First-principles data

[SevenNet-l3i5 (machine-learned potential)] NaSb (P4/mmm): volume per atom = 26.4 A^3/atom; vs expt.: NaSb (P21/c): volume = 29.80 Å³/atom (diffraction)
[PET-MAD-S 1.6 (machine-learned potential)] CsCl-type rubidium bromide: volume per atom = 35.5 A^3/atom; vs expt.: RbBr (Fm-3m): volume = 40.65 Å³/atom (diffraction)
[MACE-MPA-0 (machine-learned potential)] Al1 K1 O6 Ru2 (Imm2, no. 44), biaxially strained by -0.5% in the (001) plane: volume per atom = 11.1 A^3/atom
[PET-OMAD-S (machine-learned potential)] orthorhombic NiGe (Pnma), +1.5% biaxial strain in the (001) plane: volume per atom = 13.2 A^3/atom; vs expt.: unstrained NiGe (Pnma): volume = 13.40 Å³/atom (diffraction)
[PBEsol] NaSbO3 (P4/mbm): volume per atom = 11.7 A^3/atom; vs expt.: NaSbO3 (R-3): volume = 12.92 Å³/atom (diffraction)
[PBEsol] Ca3NAs (Pnma), +1.5% biaxial strain in the (010) plane: volume per atom = 21.3 A^3/atom; vs expt.: unstrained Ca3NAs (Pnma): volume = 21.59 Å³/atom (diffraction)
[PET-OMat-S (machine-learned potential)] La2PdNiGa4 (Amm2), +0.5% uniaxial strain along [010]: volume per atom = 20.9 A^3/atom
[r2SCAN] Ba2YNbO6 (Fm-3m), +1.5% biaxial strain in the (110) plane: volume per atom = 15.4 A^3/atom; vs expt.: unstrained Ba2YNbO6 (Fm-3m): volume = 14.99 Å³/atom (diffraction)
[r2SCAN] Nb4 Se8 V1 (P63/mmc, no. 194), 8 GPa: volume per atom = 19.0 A^3/atom
[r2SCAN] Hf1 S4 V1 (P21/m, no. 11): volume per atom = 18.4 A^3/atom
[PBE] Nb1 Ta2 (P-3m1, no. 164): volume per atom = 18.2 A^3/atom
[PBE+U] Ba2 Fe4 O8 Y1 (Cmmm, no. 65): volume per atom = 14.5 A^3/atom
[MACE-MPA-0 (machine-learned potential)] Cu1 Zr1 (Cm, no. 8), biaxially strained by -1.5% in the (010) plane: volume per atom = 17.6 A^3/atom
[PBE] Al1 Mg1 (P-6m2, no. 187): volume per atom = 19.4 A^3/atom
[r2SCAN] scheelite-type calcium molybdenum oxide (I41/a, no. 88), biaxially strained by -1.5% in the (001) plane: volume per atom = 12.7 A^3/atom; vs expt.: unstrained CaMoO4 (I41/a): volume = 12.99 Å³/atom (298 K, diffraction)
[PBE+D3] half-Heusler CaAuBi: volume per atom = 27.1 A^3/atom; vs expt.: volume = 26.80 Å³/atom (diffraction)